compound; symmetry; system; functional; remark; result; observed
Sr3Sn4Sb (strontium tin antimonide); I4/mcm, tetragonal; -; r2SCAN+rVV10; -; "shear modulus 16 GPa; Young's modulus (Y) 42 GPa"; -
Ca2GaSnN (calcium gallium tin nitride); P21/m, monoclinic; (100)-oriented surface; r2SCAN; -; surface energy per unit area 0.76 J m-2; -
Sc-Co-Al compound ScCoAl; Cmcm, orthorhombic; (010)-oriented surface; r2SCAN; -; E_vac − E_F 3.58 eV; -
Ag18ZnN6Se5O18; P1, triclinic; -; r2SCAN; the magnetic order is undecided; net magnetic moment μ 0.00 μB per atom; -
TaNbO2N2; C2/m; -; r2SCAN; -; net magnetic moment μ 0.00 μB per atom; -
Tb2Ti2O7; Fd-3m; (331) surface; r2SCAN; -; surface energy per unit area 1.30 J m-2; -
Bi24V2O41; P222; Se on V's site; the study of a defect (r2SCAN, against HSE06's band edges); -; E_f(defect) at E_F = (E_V + E_C)/2 for the most favorable chemical potentials 0.54 eV; -
Sr3Al2O6 (strontium aluminum oxide); R3, rhombohedral; -; r2SCAN; -; cell volume per atom 15.4 Å³ per atom; -
Ca2Zn5Si (calcium zinc silicide); Cmcm, orthorhombic; (150)-oriented surface; r2SCAN; -; E_vac − E_F 3.63 eV; -
orthorhombic ZnSiN2; Pna21; -; HSE06; -; smallest HSE06 direct gap between the first and second conduction bands near the band edge (up to 5 eV) 1.92 eV; -
Bi24HfSb7Se48; Cm; -; r2SCAN+rVV10; -; "D_calc 6.95 g cm⁻³; decomposition energy (negative if stable) 45 meV atom⁻¹; cohesive energy 3.12 eV per atom; electronic density of states at the Fermi level N(E_F) 0.06 per eV per atom"; -
ferroelectric perovskite CdTiO3; Pna21, orthorhombic; -; HSE06; -; "calculated smallest direct gap 4.03 eV; D_calc 6.30 g cm⁻³; decomposition energy (negative if stable) 39 meV atom⁻¹"; "CdTiO3 (orthorhombic, Pnma): density 6.5 g/cm³ (298 K); CdTiO3 (Pnma): band gap 2.8 eV (powder, diffuse reflectance)"
V2AlC MAX phase; P63/mmc; (0001) surface; the study of adsorption in HSE06 (starting from r2SCAN's structures); -; HSE06 adsorption energy of H -1.22 eV; -
Hf6FeGa2; P-62m; -; r2SCAN; -; "maximum local magnetic moment 1.31 μ_B; spontaneous magnetization 0.00 T; abs(P(E_F)) 0.00 %; lowest energy among non-FM spin configurations, referenced to FM -14 meV per magnetic atom"; -
PdAu2Te6 (palladium gold telluride); P-31m, trigonal; -; r2SCAN+rVV10; -; net magnetic moment μ 0.00 μB per atom; -
Y2SnTe (yttrium tin telluride); I41/amd, tetragonal; -; r2SCAN+rVV10; -; "D_calc 5.94 g cm⁻³; decomposition energy (negative if stable) -7 meV atom⁻¹; cohesive energy 4.96 eV per atom; electronic density of states at the Fermi level N(E_F) 0.15 per eV per atom"; -
wurtzite-stannite Cu2CdGeS4; Pmn21; -; r2SCAN+rVV10; -; cell volume per atom 19.5 Å³ per atom; volume 19.85 Å³/atom (diffraction)
Cu2HgGeTeS3; Cm, monoclinic; -; HSE06; -; formation enthalpy -0.34 eV per atom; -
Ag2PbHgTeSe3; Cm, monoclinic; -; r2SCAN+rVV10; -; "shear modulus 10 GPa; Young's modulus (Y) 28 GPa"; -
KNbS2 (potassium niobium sulfide); P63/mmc, hexagonal; Va_S^0, S-rich limit; r2SCAN; -; defect formation enthalpy ΔH_f 4.37 eV; -
Fe-Co-Ga compound FeCo5Ga2; P4/mmm, tetragonal; -; r2SCAN; -; "D_calc 8.84 g cm⁻³; decomposition energy (negative if stable) -3 meV atom⁻¹; cohesive energy 4.42 eV per atom; electronic density of states at the Fermi level N(E_F) 0.28 per eV per atom"; -
chalcopyrite CdSiAs2; -; -; r2SCAN+rVV10; -; cell volume per atom 23.6 Å³ per atom; -
Pd3Pt2Sb (palladium platinum antimonide); Cmmm, orthorhombic; -; r2SCAN; -; formation enthalpy -0.25 eV per atom; -
Nb3Be2B4 (niobium beryllium boride); Cmmm, orthorhombic; -; r2SCAN; -; formation enthalpy -0.69 eV per atom; -
Pt15CuSi8; I-4m2; -; r2SCAN; -; "D_calc 14.47 g cm⁻³; decomposition energy (negative if stable) 13 meV atom⁻¹; cohesive energy 5.99 eV per atom; electronic density of states at the Fermi level N(E_F) 0.24 per eV per atom"; -
Ba8Sr7CaBi8In8O48 (101); P1, triclinic; -; r2SCAN; -; surface energy per unit area 1.16 J m-2; -
Ge5Te4S; Imm2, orthorhombic; -; a search for surface states (r2SCAN+rVV10); a narrow gap among heavy atoms, without spin-orbit coupling; "calculated energy depth to which empty surface states extend into the bandgap 0.00 eV; calculated energy by which filled surface states extend into the bandgap 0.04 eV; calculated energy range of the band gap covered by surface states 0.04 eV"; -
Mg-Ni-Ir compound MgNiIr; Imma, orthorhombic; (001)-oriented surface; r2SCAN; -; E_vac − E_F 4.14 eV; -
NaCuHfSe3 (sodium copper hafnium selenide); Pnma, orthorhombic; -; r2SCAN; -; "shear modulus 19 GPa; Young's modulus (Y) 48 GPa"; -
Ca2ZrO4 (calcium zirconium oxide); Pbam, orthorhombic; -; PBE0; -; net magnetic moment μ 0.00 μB per atom; -
alpha-Cu3V2O8; P-1, triclinic; -; r2SCAN+U; -; "maximum local magnetic moment 0.67 μ_B; spontaneous magnetization 0.00 T; lowest energy among non-FM spin configurations, referenced to FM -10 meV per magnetic atom"; -
Ca3GaAs3 (calcium gallium arsenide); Pnma, orthorhombic; (001)-oriented surface; r2SCAN+rVV10; -; surface energy per unit area 0.75 J m-2; -